{"formula": "C₅H₅ClIN", "sg": "P2₁/m", "case": "under uniaxial strain of -2.25% in the [001] direction", "xc": "HSE06+D3", "calculated band gap [eV]": 3.07}
{"formula": "Ru₃Ta₃GeSi₂", "sg": "P6̄2m", "case": "lattice parameters set to Hf₃Ru₃GeSi₂ values", "xc": "HSE06", "calculated band gap [eV]": 0.00}
{"formula": "Au₄Cr", "sg": "I4/m", "case": "collinear up-up-down state", "xc": "HISS", "calculated band gap [eV]": 0.00}
{"formula": "C₄H₁₂Br₄FeAs", "sg": "F4̄3m", "xc": "DD-RSH-CAM", "calculated band gap [eV]": 5.95}
{"formula": "In₃GaN₂Sb₂", "sg": "Pm", "case": "ε = +2.4% along [001], all other strain components zero", "xc": "HSE06", "calculated band gap [eV]": 0.00}
{"formula": "BiPSe₃", "sg": "P2₁/m", "xc": "PBEsol", "calculated band gap [eV]": 0.00}
{"formula": "Ag3Cu2NiBi2", "sg": "R3m", "case": "on the lattice of Ag3Cu2NiSn2", "xc": "r2SCAN", "calculated band gap [eV]": 0.00}
{"formula": "scheelite-type CaMoO4", "sg": "I41/a", "lab value": "band gap = 3.87 eV (powder, optical band gap)", "xc": "DD-r²SCANH", "calculated band gap [eV]": 5.83}
{"formula": "Cu3AsSe4", "sg": "Fmm2", "lab value": "Cu3AsSe4 (I-42m): band gap = 0.88 eV (298 K)", "xc": "TM", "calculated band gap [eV]": 0.00}
{"formula": "CuPtBa₂", "sg": "R3m", "case": "(0001) plane strained biaxially by -0.75%", "xc": "r²SCAN+SOC", "calculated band gap [eV]": 0.00}
{"formula": "AgPd₈", "sg": "I4/mmm", "xc": "PBEsol", "calculated band gap [eV]": 0.00}
{"formula": "Rb4SnPb3Br12", "sg": "I4/m", "xc": "HSE06", "calculated band gap [eV]": 2.20}
{"formula": "AlMn₃B₄", "sg": "Pmmm", "case": "(001) plane strained biaxially by +1%", "xc": "PBEsol", "calculated band gap [eV]": 0.00}
{"formula": "MgCdCu3Sn", "sg": "P63mc", "xc": "HSE06", "calculated band gap [eV]": 0.00}
{"formula": "SrPbO2", "sg": "P-3m1", "case": "on the lattice of BaSrO2", "xc": "HSE06", "calculated band gap [eV]": 1.80}
{"formula": "chlorine azide", "sg": "Cmc2₁", "case": "at p = 4 GPa", "xc": "TASK", "calculated band gap [eV]": 2.73}